Simulation summary

WZrC2 [P-6] by PBEsol → formation energy -0.04 eV per atom
AgSbS [Pmn21] by r2SCAN → elastic Debye temperature 180.6 K
Sn3Si4C3 [R3m], +3% biaxial strain in the (0001) plane, other dimensions held by r2SCAN → mean distance to the nearest neighbour 2.090 Å, shortest distance from Sn to its first shell of neighbours 2.293 Å, longest distance from Sn to its first shell of neighbours 2.851 Å
beryllium monoxide (BeO) [P42/mnm] by PBEsol → lowest optical phonon at the zone centre (negative if imaginary) 180.3 cm⁻¹
VRuPtPd [Pmmm], constrained to the TaRuPtPd lattice by r2SCAN → lowest optical phonon at the zone centre (negative if imaginary) -109.1 cm⁻¹
Pb2HfSnO6 [Imm2] by mBJ → electron effective mass 0.44 electron masses
NiSnGe [F-43m] by r2SCAN (remark: doubtful) → density of states within about 0.4 eV of the Fermi level 0.328 states/eV per atom
Sc2RuFe [P4/mmm] by HSE06 (remark: doubtful; without LO-TO splitting) → highest zone-center phonon 317 cm⁻¹
ordered Mg0.5Hg0.5SnSe2 [P2/m] by PBEsol → elastic Debye temperature 198.8 K
ordered NiZr0.5Ti0.5O3 [R3] by PBEsol (remark: doubtful) → hole mass (harmonic mean over directions) 1.829 m_e
CsRb2TlCl6 [R3] by r2SCAN → static dielectric constant 5.9
MgLa2YN [P4/mmm] by PBEsol → lowest optical phonon at the zone centre (negative if imaginary) 77.42 cm⁻¹
ScZnGaSi [Pmmm] by MACE-MPA-0 (machine-learned potential) → shear modulus (Hill average) 50.02 GPa, Young's modulus (Hill average) 126.1 GPa, Poisson's ratio (Hill average) 0.260, longitudinal speed of sound in a polycrystal 5.405 km/s, transverse speed of sound in a polycrystal 3.077 km/s, elastic Debye temperature 401.1 K
In2Ga2N3As [Pmm2], on the lattice of In2Al2N3As by HSE06 → lowest optical phonon at the zone centre (negative if imaginary) 56.22 cm⁻¹
Au2AgPdIn2 [P-4m2] by LDA → density of states within about 0.2 eV of the Fermi level 0.398 states/eV per atom
MgAg2GeSe4 [I-42m] by MACE-MPA-0 (machine-learned potential) → volume 26.8 Å³ per atom
Ge4F4I3Br [Cm] by r2SCAN+rVV10 → lowest optical phonon at the zone centre (negative if imaginary) 38.36 cm⁻¹
TiPd2Sb [P4/mmm] by HSE06 → density of states within about 0.2 eV of the Fermi level 0.371 states/eV per atom, mean Fermi velocity 4.353 10⁵ m/s, shear modulus (Hill average) 53.52 GPa, Young's modulus (Hill average) 144.4 GPa, elastic constant C11 216.9 GPa, elastic constant C12 146.0 GPa
CuGaW2O6 [R3], (0001) biaxial strain, ε_∥ = +1.6%, ε_⊥ = 0 by rev-vdW-DF2 → density of states within about 0.2 eV of the Fermi level 0.543 states/eV per atom
barium aluminum sulfide (BaAl2S4) [Cccm] by r2SCAN → hole mass (harmonic mean over directions) 0.891 m_e
Sn4PbGeSi2 [Cm], (001) biaxial strain, ε_∥ = +3%, ε_⊥ = 0 by r2SCAN → lowest optical phonon at the zone centre (negative if imaginary) 30.23 cm⁻¹
NaRhO2 [R3m] by DD-r2SCANH → computed band gap 3.15 eV; vs measured: NaRhO2 (R-3m): band gap = 1.8 eV (298 K, UV-vis diffuse reflectance)
SrMgBeN2 [I4mm] by HSE12s → electron effective mass 0.23 electron masses
AlBN2 [P3m1], 6 GPa by HSE06 → computed band gap 5.63 eV
InSbS4 [P2/m], uniaxial [010] strain of -1% by MACE-MPA-0+D3(BJ) (machine-learned potential) (remark: doubtful: it relaxed to a cell whose proportions differ from the given one's by over 8%) → volume 21.7 Å³ per atom
HfVW [P3m1], constrained to the TiVW lattice by PBEsol → phonon-limited resistivity at 300 K 22.6 μΩ cm
Li3NbS3Te [R3m], +2% (0001) biaxial strain by r2SCAN → volume 30.1 Å³ per atom
Hf2V2N3 [Imm2] by r2SCAN+SOC → volume 11.5 Å³ per atom
Al2SeSCl2 [P-1] by r2SCAN+D3(BJ) → formation energy -1.45 eV per atom
Ti4Zn [I4/mmm], -1.2% (100) biaxial strain by r2SCAN → volume 16.3 Å³ per atom
ordered Ba0.5Sr0.5ScTe3 [Cm] by PBEsol → bulk modulus 25 GPa
Mn4Pd3Cu [P4/mmm] by HISS (remark: not the ground state; doubtful) → density of states within about 0.2 eV of the Fermi level 0.286 states/eV per atom, spin polarisation near the Fermi level -7.48 %